formula; symmetry; case; method; remark; result; measured
InGaS2; -; sheet, two layers, parallel, S over Ga; PBE+D3(BJ); doubtful; VBM depth below vacuum 5.70 eV; -
MnNi6Co; Amm2; -; PBEsol; -; ΔE_f -0.01 eV/atom; -
Pb2SSe; Pmn21; -; rVV10; -; ΔE_f -0.63 eV/atom; -
ordered GeS0.5Te0.25Se0.25; Pm; superlattice, 2/2 stacking; rVV10; -; ΔE_f -0.27 eV/atom; -
ordered Sn0.5Si0.25Ge0.25C; P3m1; superlattice, 2/2 stacking; PBE; -; electron effective mass 0.35 m_e; -
InS; -; freestanding sheet; r²SCAN+rVV10; -; VBM depth below vacuum 6.71 eV; -
zinc-blende GaSb; F-43m; -; PBEsol; -; atomic volume 29.1 Å³ per atom; -
MgPtHgSi; P63mc; -; LAK; doubtful: it includes the strain energy of another functional's geometry; ΔE_f -0.14 eV/atom; -
ordered PdSi0.5Ge0.5; P21/c; superlattice, 2/2 stacking; r²SCAN; -; DOS near E_F (about ±0.4 eV) 0.296 states/eV per atom; -
Ag5CuIn2; Pmm2; -; rSCAN; doubtful: it includes the strain energy of another functional's geometry; ΔE_f -0.01 eV/atom; -
TaRuRhCo; Pmmm; -; PBE; -; ΔE_f -0.32 eV/atom; -
ordered Ta0.5Nb0.5Ga3; Cmme; superlattice, 2/2 stacking; PET-OMat-S (machine-learned potential); -; bulk modulus B 124 GPa; -
ordered Na2Si0.5Ge0.5O3; Cm; superlattice, 2/2 stacking; LDA; -; "average distance from Si to its 4 nearest neighbors 1.646 Å; average distance from Ge to its 4 nearest neighbors 1.758 Å"; -
TiMoSiGe; P3m1; superlattice, 1/1 stacking; r²SCAN; -; ΔE_f -0.28 eV/atom; -
TaSTe; -; freestanding sheet, double layer, interlayer rotation 180°, S at the Te top site; PBEsol; -; DOS near E_F (about ±0.2 eV) 0.769 states/eV per atom; -
WMoS4; P-6m2; -; GW (G₀W₀@PBEsol); -; calculated energy gap 1.29 eV; WMoS4 (alloy, P63/mmc): band gap = 1.4 eV (photoluminescence at ambient conditions)